First-principles data

the Hubbard-I limit (on PBEsol, with multiplets scaled to measurement) predicts that KTmS₂ in R3̄m has a f ion's valence in the Hubbard-I limit of 3 and an energy to bring an electron from the filled bands into the f shell, in the Hubbard-I limit of 3.6 eV.
the Hubbard-I limit (on PBEsol, with multiplets scaled to measurement) predicts that Ho6ZnS4 in Cmcm has a f ion's valence in the Hubbard-I limit of 3 and an energy to bring an electron from the filled bands into the f shell, in the Hubbard-I limit of 2.0 eV.